First-principles data

According to GGA-PBEsol, rhombohedral InGaO3 (R-3) has a hole effective mass (harmonic mean over directions) of 1.691 m_e.
At the GGA-PBEsol level, cubic MgAgSb (F-43m) (+1.2% (001) biaxial strain) shows an electronic density of states near the Fermi level (within about 0.2 eV) of 0.165 states/eV per atom, a Fermi velocity averaged over the Fermi surface of 7.103 10⁵ m/s, an energy relative to the unstrained structure of 1.355 meV/atom and an average in-plane stress (tensile positive) of 0.738 GPa.
According to GGA-PBE, double perovskite LiLa2RuO6 (remark: not the ground state) has an a of 5.557 angstrom, a b lattice parameter of 5.777 angstrom, a cell length c of 9.615 angstrom, a theoretical density of 6.340 g/cm3, a mean nearest-neighbour distance of 2.071 angstrom and a lattice parameter β (conventional cell) of 125.2 °. Measurements on it find a = 5.556, b = 5.598 Å (powder, 300 K, neutron diffraction, on the paper's own axes).
At the GGA-PBE level, rhombohedral ZnPt2In3 (R3m) shows an electronic density of states near the Fermi level (within about 0.2 eV) of 0.430 states/eV per atom.
According to MACE-MPA-0 (machine-learned potential), trigonal ScCu2InO4 (P-3m1) (+1.5% (0001) biaxial strain) has an average volume per atom of 14.0 A^3/atom.
According to GGA-PBE, GaAlN2 (P4/mmm) (-3% uniaxial strain along [001]) has a calculated smallest direct gap of 1.833 eV.
According to PET-OMAD-S (machine-learned potential), trigonal W2TeO9 (P-3m1) has a lowest q = 0 optical phonon frequency ν_opt (minus sign if imaginary) of -30.93 cm^-1.
According to GGA-PBEsol, rhombohedral AuAg3In (R3m) (-1.5% (0001) biaxial strain) has an average volume per atom of 17.7 A^3/atom.
At the PET-OMAD-S (machine-learned potential) level, monoclinic Hf2VC3 (C2/m) shows an average volume per atom of 11.1 A^3/atom.
According to GGA-PBEsol, monoclinic In3AlPAs3 (Pm) (remark: without LO-TO splitting) has an ω_max(Γ) of 395 cm^-1.
According to PBE+U, orthorhombic FeHf2O5 (Cmcm) has an a of 3.983 angstrom, a b lattice parameter of 10.44 angstrom and a cell length c of 10.57 angstrom.
According to PBE+D3(BJ), PbSnBi2 (R3m) (on the lattice of PbSnSb2) has an electronic density of states near the Fermi level (within about 0.2 eV) of 0.496 states/eV per atom and a Fermi velocity averaged over the Fermi surface of 4.667 10⁵ m/s.
At the GGA-PBE level, rhombohedral Sc2InGaO6 (R3) (23% unlike-species pairs, R3 ordering) shows an energy relative to the R3 ordering with 54% unlike pairs of -1.318 meV/atom.
According to GGA-PBEsol, cubic PdIn (Pm-3m) has an electronic density of states near the Fermi level (within about 0.2 eV) of 0.353 states/eV per atom, a Fermi velocity averaged over the Fermi surface of 10.31 10⁵ m/s and a m.p. of 1235 K. As measured, it has a melting point of 1558 K.
At the PET-OMat-S (machine-learned potential) level, tetragonal BaLi2Se2 (I4/mmm) shows an elastic constant C44 of 16.25 GPa, a Poisson's ratio from the Hill-averaged bulk and shear moduli of 0.264, a polycrystalline longitudinal sound velocity of 3.855 km/s, a polycrystalline transverse sound velocity of 2.183 km/s and a Debye temperature (elastic) of 252.5 K.
According to PW91, a 2D form of ZnSnBr6 (in-plane εxx = εyy = +1%) has a calculated bandgap of 2.03 eV.